Calculated properties

DFT (LDA) gives Na2Li2IrO4 (C2/m) a largest spin moment on one atom of 0.481 μB.

HSEsol predicts that Fe2Pt (Fd-3m) (ferromagnetic alignment) has a largest spin moment on one atom of 2.948 μB.

DFT (r2SCAN) gives SrCuCl4 (I4/mcm) a largest spin moment on one atom of 0.556 μB.

DFT-PBEsol gives Ir3Co (C2/m) (spins parallel) a largest spin moment on one atom of 1.116 μB, a density of states within about 0.4 eV of the Fermi level of 1.136 states/eV per atom and a spin polarisation near the Fermi level of -6.65 %.

HSE06+D3(BJ) gives CrF5 (chromium pentafluoride) (C2/m) (in the unit cell of MoF5) a largest spin moment on one atom of 1.046 μB.

HSEsol gives LiVC2O6 (R-3) a largest spin moment on one atom of 1.694 μB.

r2SCAN+rVV10 gives C4H16Cl4FeN2 (P2_1/c) (P = 0.5 GPa) a largest spin moment on one atom of 3.475 μB.

SCAN gives MnTiF6 (manganese(II) hexafluorotitanate) (R-3) a largest spin moment on one atom of 4.578 μB.

r2SCAN+SOC predicts that VCuO2 (P63/mmc) (on the lattice of ScCuO2) has a largest spin moment on one atom of 1.883 μB and a largest orbital moment on one atom, in size of 0.026 μB.

hybrid DFT (HSE06) predicts that AmBr2 (americium dibromide) (P2_1/c) has a largest spin moment on one atom of 6.916 μB.

DFT (r2SCAN) gives Cr4PdAlS8 (F-43m) (↑↑↓↓) a largest spin moment on one atom of 2.751 μB and an energy relative to the parallel start of 37.87 meV per Cr atom.

PBEsol+SOC gives UV2O6 (C2/m) a largest spin moment on one atom of 1.344 μB and a largest orbital moment on one atom, in size of 1.529 μB.

LDA+U predicts that BaNiTe2O8 (R-3) (spins 120° spiral) has a largest spin moment on one atom of 1.695 μB and an energy relative to the parallel start of 0.016 meV per Ni atom.

LDA+U+SOC predicts that an isolated sheet of PuBr3 (plutonium tribromide) has a largest spin moment on one atom of 4.716 μB and a largest orbital moment on one atom, in size of 1.725 μB.

HSE12 predicts that AcFeO6Br (P312) has a largest spin moment on one atom of 2.029 μB.

hybrid DFT (HSE06) gives Mg2Mn2S3Se (R3m) (remark: not the ground state) a largest spin moment on one atom of 4.519 μB.

mTASK predicts that CmCl3 (P6_3/m) has a largest spin moment on one atom of 7.506 μB.

vdW-DF-cx+U gives BaCoSeSO8 (Cm) (spin spiral, turn angle 120°) a largest spin moment on one atom of 2.796 μB.

AM05 predicts that HfFe2O (Cmmm) (moments aligned ↑↑↓) has a largest spin moment on one atom of 2.446 μB and an energy relative to the parallel start of 11.33 meV per Fe atom.

HSE06+D3(BJ) gives OsP6O12 (R-3) a largest spin moment on one atom of 2.236 μB.

hybrid DFT (HSE06) predicts that Sr2FeNbO6 (strontium iron niobate) (C2/m) (+1.2% [010] uniaxial strain) (remark: not the ground state) has a largest spin moment on one atom of 4.184 μB, an energy relative to the unstrained cell of 1.334 meV/atom and a uniaxial stress, positive in tension of 2.872 GPa.

TASK predicts that U2O2Cl5 (Cmmm) has a largest spin moment on one atom of 1.629 μB.

hybrid DFT (HSE06) predicts that InSnCrCl6 (P3) has a largest spin moment on one atom of 2.841 μB.

r2SCAN+rVV10 predicts that C12H11Cl3CoN6 (P-1) (at 0.5 GPa) has a largest spin moment on one atom of 2.463 μB.

DFT (r2SCAN) predicts that TiCoCuNi (F-43m) (in the unit cell of TiCoCuAl) (remark: doubtful) has a largest spin moment on one atom of 1.720 μB.

r2SCAN-L gives BaOsF6 (R-3) a largest spin moment on one atom of 1.568 μB.

DFT-PBEsol predicts that K2VBr6 (Fm-3m) (spins alternating (001) planes) has a largest spin moment on one atom of 1.026 μB and an energy relative to the ferromagnetic start of 44.11 meV per V atom.

DFT (r2SCAN) gives MnGe2SeTe2 (I4/mmm) (remark: not the ground state) a largest spin moment on one atom of 4.633 μB.

DFT-PBEsol gives Hf2CoN2 (I4/mmm) (remark: doubtful) a largest spin moment on one atom of 0.226 μB.

HLE16 predicts that Mg5Ni3O8 (R-3m) (ferromagnetic alignment) has a largest spin moment on one atom of 1.449 μB.

HSE12 gives FeO (ferrous oxide) (P6_3/mmc) (ferromagnetic alignment) (remark: doubtful: the run may have ended in a false, metastable or unconverged electronic or spin state) a largest spin moment on one atom of 3.751 μB. Experimentally, FeO (Fm-3m) has an ordered moment of 4.03 μB (for Fe, for the composition Fe₀.₉₉O, at 8 K, by neutron diffraction, on a powder).

DFT-PBEsol predicts that NaCrTe2 (R-3m) has a largest spin moment on one atom of 3.066 μB.